Computed values

We ran PET-OMat-S (machine-learned potential) on Se6 Ti2 V1 [C2/m, monoclinic] (remark: doubtful: it includes the strain energy of another functional's geometry) and found that its formation energy is -0.95 eV/atom. When CrPtF6 [P-31c] is calculated with PBEsol, the formation energy is -1.80 eV/atom. When As2 Ba2 Sr1 [P-3m1, trigonal] is calculated with LDA, the formation energy is -1.10 eV/atom. We ran PBEsol on Fe3 Rh4 Si1 [I4/mmm, tetragonal] (remark: doubtful: it relaxed to a cell whose proportions differ from the given one's by over 8%) and found that its formation energy is -0.27 eV/atom. We ran r2SCAN on In2 Ni2 Sr1 [C2/m, monoclinic] and found that its formation energy is -0.29 eV/atom. We ran PBEsol on ordered Hf0.5Zr0.5Ag4 [C2/m, monoclinic] and found that its formation energy is -0.04 eV/atom. When Cu3 Pd5 [P6_3/mcm, hexagonal] is calculated with r2SCAN, the formation energy is 0.03 eV/atom. When Cd1 Cs4 Pb2 Zn1 [C2/m, monoclinic] is calculated with revTPSS (remark: doubtful: it includes the strain energy of another functional's geometry), the formation energy is -0.07 eV/atom. When C3 Ge4 Si6 Sn1 [Cm, monoclinic] is calculated with r2SCAN (remark: doubtful: it includes the strain energy of another functional's geometry), the formation energy is 0.23 eV/atom. When Cr1 I6 Li1 Rb2 [P-3m1, trigonal] is calculated with MS1 (remark: doubtful: it includes the strain energy of another functional's geometry), the formation energy is -1.22 eV/atom. When Fe4 N3 [I4/mmm, tetragonal] is calculated with PBEsol (remark: doubtful), the formation energy is -0.04 eV/atom. When F4 H2 K3 Lu1 [C2/m, monoclinic] is calculated with vdW-DF-C09 (remark: doubtful: it includes the strain energy of another functional's geometry), the formation energy is -2.51 eV/atom. We ran r2SCAN on Sc2S2Te [Immm] and found that its formation energy is -1.94 eV/atom. When MnNiGe [P63/mmc] is calculated with MACE-MPA-0 (machine-learned potential), the formation energy is -0.26 eV/atom. When Co3 Mo1 [P4/mmm, tetragonal] is calculated with r2SCAN (remark: doubtful), the formation energy is 0.10 eV/atom. Experimentally, Co3 Mo1 (P63/mmc) has a formation enthalpy of -21.2 kJ/mol (298 K, solid-electrolyte emf data). When Mg2 Pb3 Se4 Te1 [Imm2, orthorhombic] is calculated with HSE06, the formation energy is -0.72 eV/atom.